According to HSE, SiGe [No. 164] has a volume of 21.3 Å3/atom. At the GGA-PBEsol level, Be2Sn2PAs3 [C2] shows a frequency of the lowest Γ-point optical mode (negative values denote imaginary frequencies) of 79.46 cm^-1. According to GGA-PBEsol, Ga2Al2P3Sb [C2] has a frequency of the lowest Γ-point optical mode (negative values denote imaginary frequencies) of 86.95 cm^-1. According to r²SCAN, BaLaScHfO6 [No. 146] has a ΔE_f of -3.60 eV atom⁻¹. At the HSE level, CsRb2AgF4 [Imm2] (remark: doubtful: it includes the strain energy of another functional's geometry) shows a ΔE_mix vs. Immm Cs3AgF4 and Immm Rb3AgF4 of 12.99 meV/atom. At the GGA-PBEsol level, ScRh2NiB [No. 123] shows a ΔE_f of -0.72 eV atom⁻¹. According to MACE-MPA-0 (machine-learned potential), CaIrMnSi2 [No. 119] (remark: without LO-TO splitting) has a highest Γ-point phonon frequency of 338 cm^-1. According to PET-MAD-S 1.6 (machine-learned potential), Ga3Al2As4Sb [No. 8] has a volume of 24.0 Å3/atom. At the GGA-PBEsol level, SrHfPdAs2 [No. 119] (in the SrHfNiAs2 lattice) (remark: without LO-TO splitting) shows a highest Γ-point phonon frequency of 228 cm^-1. According to revPBE0, Sn3Pb2SeTe4 [C2/m] has a volume of 32.7 Å3/atom. According to optB88-vdW, CuRuCo4Ni4 [No. 10] has a net magnetization of 0.89 μ_B/atom. According to SCAN, MoGaO3 [No. 11] (remark: not the ground state) has a net magnetization of 0.60 μ_B/atom. At the r²SCAN level, Ba4AsCl5 [No. 71] shows a calculated band gap of 1.84 eV. At the r2SCAN+D3(BJ) level, PdSnS4 [No. 12] shows a volume of 20.5 Å3/atom. At the vdW-DF-C09 level, ScIrCu6 [Fm-3m] (remark: doubtful: it includes the strain energy of another functional's geometry) shows a ΔE_f of -0.02 eV atom⁻¹. At the TM level, Cd2HfSnO6 [No. 146] ((0001) in-plane biaxial strain of +3%, no out-of-plane cell relaxation) shows an elastic strain energy of 29.71 meV/atom and a mean in-plane normal stress in the tension-positive convention of 12.29 GPa. At the LDA level, Fe2Ni3Au [P4/mmm] shows a net magnetization of 1.16 μ_B/atom. According to r2SCAN+rVV10, vacancy-ordered double perovskite cesium hexabromoplatinate has a calculated minimum direct band gap of 1.571 eV. When it is measured, the optical gap is 1.88 eV (powder). At the r²SCAN level, SnSi7 [Amm2] (+2.25% uniaxial strain along [001]) (remark: without LO-TO splitting) shows a highest Γ-point phonon frequency of 490 cm^-1. According to MACE-MPA-0 (machine-learned potential), AlSnSeS [No. 46] has a bulk modulus B of 35 GPa. According to SevenNet-l3i5 (machine-learned potential), CoIrGe2 [No. 26] (remark: without LO-TO splitting) has a highest Γ-point phonon frequency of 271 cm^-1. According to r²SCAN, YPt3P [No. 99] (-1% biaxial strain parallel to (001)) has a frequency of the lowest Γ-point optical mode (negative values denote imaginary frequencies) of 75.80 cm^-1. At the GGA-PBEsol level, Tl3In2I5 [C2/m] shows a ΔE_f of -0.66 eV atom⁻¹. According to OFR2, TiTaB2 [No. 38] has a ΔE_f of -0.88 eV atom⁻¹. According to SOGGA, ZrTi2NbN4 [No. 160] has a D(E) averaged from about 0.2 eV below to about 0.2 eV above E_F of 0.402 states/eV per atom. According to r²SCAN, LaMgNi2Ga2 [No. 164] (at 3 GPa) has a relative change in volume ΔV/V_0 of -3.124 %. According to GGA-PBEsol, K2HfTeO6 [No. 225] (uniaxially strained by +1.2% along [001]) has a frequency of the lowest Γ-point optical mode (negative values denote imaginary frequencies) of 121.4 cm^-1, an ε_∞ (isotropic average) of 4.262, a n_avg (long-wavelength limit, mean over directions) of 2.065 and a linear birefringence (e-ray index minus o-ray index) of 0.006. At the evGW0@PBEsol level, KLi2F3 [No. 71] (+0.8% biaxial strain parallel to (010)) shows a calculated band gap of 11.69 eV. According to GGA-PBEsol, SrAuCuGe2 [No. 119] (+0.75% biaxial strain parallel to (001)) has a lattice strain perpendicular to the (001) planes of -0.637 %. At the rVV10 level, BiPSe2I2 [Pm] shows a frequency of the lowest Γ-point optical mode (negative values denote imaginary frequencies) of -96.01 cm^-1. According to r²SCAN, NaCl-type magnesium selenide (uniaxially strained by -4.5% along [111]) has a cell length a of 5.430 Å, a ρ of 4.293 g cm⁻³, an average distance from each atom to its closest neighbor of 2.715 Å, a shortest center-to-vertex distance in the Se coordination polyhedron of 2.715 Å, a longest Se–X distance (X = first-shell neighbor) of 2.715 Å and a strain averaged over the two transverse directions of 1.054 %. When unstrained MgSe (NaCl type, Fm-3m) is measured, a = 5.451 Å. When unstrained MgSe (rock salt, Fm-3m) is measured, the density is 4.2 g/cm³. At the SevenNet-l3i5+D3(BJ) (machine-learned potential) level, 1T-platinum(IV) sulfide [No. 164] (+1.5% biaxial strain parallel to (10-10)) shows an elastic strain energy of 2.793 meV/atom and a mean in-plane normal stress in the tension-positive convention of 1.652 GPa.